At the r²SCAN level, Bi₂MgO₆ [P4̄2₁m, #113] shows an energy relative to the P42/mnm order of 107.5 meV/atom.
At the GGA-PBEsol level, Pd3Te8 [R-3] (+1.6% uniaxial strain along [0001]) shows a volume of 25 Å³/atom.
At the HSE06 level, β-mercury(II) sulfide shows a theoretical band gap of 0.4 eV. When HgS (F-43m) is measured, the optical gap is 0.54 eV (film, absorption edge from transmission and reflection).
According to GGA-PBEsol, PdPt4 [C2/m] (+1% uniaxial strain along [010]) has a theoretical band gap of 0.0 eV.